DFT results

formula, space group, system, lab value, functional, calculated band gap [eV]
GeSnSe4, -, two-dimensional (2D) nanosheet, -, HSE, 0.88
RuPdGe2, P2_1, -, -, LDA, 0.00
CuAu-ordered GaInSb2, P-4m2, -, "Ga0.5In0.5Sb (alloy, F-43m): band gap = 0.34 eV", r2SCAN0, 0.85
clinoenstatite-type MgGeO3, -, uniaxial [001] strain of +4.5%, "unstrained MgGeO3 (Pbca): optical gap = 5.68 eV (polycrystal, 295 K, diffuse reflectance)", GGA-PBE, 2.34
LiSbS2, I4_1/amd, -, -, r²SCAN, 0.00
SnSiO4, Cmmm, fixed GeSiO4 cell, -, GW (G0W0@PBEsol), 6.46
Ti4SiPd, P-6m2, -, -, GGA-PBEsol, 0.00
Cd3HgSe2Te2, Pmm2, -3% (001) biaxial strain, -, LDA, 0.00
CdZnTe2, R3m, -, -, HSE06@PBE, 1.59
HfTaGe2Si2, C2, -, -, WC, 0.00
Cd2ZnSe3, P3m1, -, "Cd2ZnSe3 (alloy, P63mc): band gap = 1.99 eV (295 K, photoluminescence)", rSCAN, 1.00
CuS, P4_2/mmc, -, -, optB88-vdW, 0.00